Calculated properties

Compound	Symmetry	Functional	Result	observed
CaZnNCl	P6_3mc	r²SCAN	magnetization M 0.00 μB per atom	-
HgF2	P6_3mc	r2SCAN+D4	mean atomic volume 14.1 Å^3/atom	HgF2 (Fm-3m): volume = 14.17 Å³/atom (diffraction)
ilmenite-type MgGeO3	R-3	a calculation of effective masses (r2SCAN on HSE06's structure, without spin-orbit coupling)	average hole effective mass (r2SCAN) 3.41 m_e; electron DOS mass 0.36 m_e; electron effective mass in the lightest direction 0.35 m_e; m*_e along the heaviest axis 0.40 m_e; CB to CB+1 separation ΔE at the CBM k-point 3.06 eV; DOS effective mass m_d* for holes 10.87 m_e	-
PbInCl3	R3c	HSE06	calculated minimum direct band gap 3.77 eV	-